1. BaHfZn2 (P4/mmm), +1% uniaxial strain along [110]: GGA-PBEsol (remark: without LO-TO splitting) highest phonon wavenumber at q = 0 (without LO–TO splitting) 153 cm^-1
2. cubic perovskite yttrium orthoaluminate (No. 221), 7.5 GPa: GW (G0W0@PBE) calculated bandgap 4.62 eV
3. NbW2Mo3 intermetallic (No. 12), -0.8% (010) biaxial strain: GGA-PBEsol calculated bandgap 0.00 eV
4. potassium nickel oxide (K2NiO2) (No. 139), -3.6% biaxial strain in (001), no Poisson relaxation: PW91 magnetic moment 0.40 μ_B/atom
5. B3 zinc oxide, -4.5% (110) biaxial strain: GGA-PBEsol volume per atom 11.3 Å3/atom [experiment: unstrained ZnO (P63mc): volume 11.90 Å³/atom (293 K, diffraction)]
6. Sc3BBi (Pm-3m): LDA volume per atom 19.1 Å3/atom
7. SiGe (No. 194): PET-OMat-S (machine-learned potential) (remark: doubtful: it relaxed to a cell whose proportions differ from the given one's by over 8%) volume per atom 18.4 Å3/atom
8. fcc cobalt, starting from orthorhombic Fmmm: LDA magnetic moment 1.57 μ_B/atom [experiment: saturation moment per atom 1.7 μB (fcc, approximate value)]
9. Sn3Ge3N8 (No. 6), +0.75% (100) biaxial strain: GGA-PBE longest Sn–neighbour distance in the first coordination sphere 2.099 Å, strain perpendicular to the (100) plane -0.703 %
10. AlCu intermetallic (No. 123), -0.75% axial strain in the [110] direction: GGA-PBEsol mean density of states in a window of roughly ±0.2 eV centred on EF 0.329 states/eV per atom, average Fermi velocity 9.381 10⁵ m/s, total energy per atom referenced to zero strain 0.450 meV atom⁻¹, tension-positive uniaxial stress -1.174 GPa
11. Zn5Se2Te3 (No. 119): RPBE lowest q = 0 optical phonon frequency ν_opt (minus sign if imaginary) 39.44 cm^-1
12. zirconium titanium oxide (ZrTi3O8) (No. 65), [100], [010] shear strain component = +1.5%: RPBE directionally averaged hole effective mass (harmonic mean) 2.870 m₀, total energy per atom referenced to zero strain 0.233 meV atom⁻¹, shearing stress (τ) 0.587 GPa